First-principles data

## Cs2LiInF6 (P-3m1, trigonal), +0.75% shear deformation between [11-20] and [0001]
DD-r2SCANH results
calculated energy gap: 11.22 eV

## NiCu2Al3 (Cmmm, orthorhombic)
LDA results
remark: doubtful: it includes the strain energy of another functional's geometry
E_f: -0.38 eV per atom

## Zr8Pt2AgAu (I4/mmm, tetragonal)
MACE-MPA-0 (machine-learned potential) results
remark: without LO-TO splitting
highest Γ-point phonon frequency: 215 1/cm

## O1-nickel(IV) oxide (P-3m1, trigonal), +1.2% shear deformation between [1-100] and [0001]
DSH results
calculated direct band gap: 3.465 eV

## AuAlS2 (R-3m, rhombohedral)
PET-OMat-S+D3(BJ) (machine-learned potential) results
lowest zone-center optical phonon frequency (negative if imaginary): 73.49 1/cm

## Ca3ZnO (Pm-3m, cubic)
SevenNet-0 (machine-learned potential) results
Voigt–Reuss–Hill shear modulus: 27.70 GPa
Young's modulus E in the Hill approximation: 71.09 GPa
elastic stiffness coefficient c11: 89.54 GPa
elastic stiffness coefficient c12: 37.25 GPa
elastic stiffness coefficient c44: 28.78 GPa
Poisson's ratio (Hill): 0.283

## Mg3Nb2O8 (C2/m, monoclinic)
SCAN results
remark: doubtful
m_h* (harmonic average over directions): 2.910 m_e

## YGa4AlN6 (P3m1, trigonal)
HSE06 results
calculated direct band gap: 3.044 eV

## CsAg5Bi2 (P3m1, trigonal)
optB88-vdW results
remark: doubtful: it includes the strain energy of another functional's geometry
E_f: 0.05 eV per atom

## In3AlP3As (Amm2, orthorhombic), biaxially strained by +2.4% in the (010) plane
r2SCAN+D3(BJ)-ATM results
total energy per atom referenced to zero strain: 12.43 meV atom⁻¹
average in-plane stress (tensile positive): 3.289 GPa

## CdZn7S4Se4 (P3m1, trigonal)
Stillinger-Weber (force field) results
elastic stiffness coefficient c44: 31.81 GPa
Poisson's ratio (Hill): 0.315
aggregate compressional wave velocity V_P: 5.030 km s⁻¹
speed of sound (shear waves, polycrystal): 2.613 km s⁻¹
Debye characteristic temperature from elastic data: 311.2 K

## SiGeO4 (P1, triclinic), biaxially strained by +1% in the (100) plane
r2SCANh results
calculated energy gap: 6.10 eV

## Mg3Pb3Se5Te (P3m1, trigonal)
PBEsol results
mean atomic volume: 32.3 Å³ per atom

## LiAg3O2 (Pn-3m, cubic)
MS-PBEl results
mean atomic volume: 14.8 Å³ per atom
lab value: LiAg3O2 (Ibam): volume = 14.10 Å³/atom (diffraction)

## Eu2BiSb2 (Immm, orthorhombic)
r2SCAN results
E_f: -0.96 eV per atom

## Y2SSe2 (Immm)
PBEsol results
E_f: -1.95 eV per atom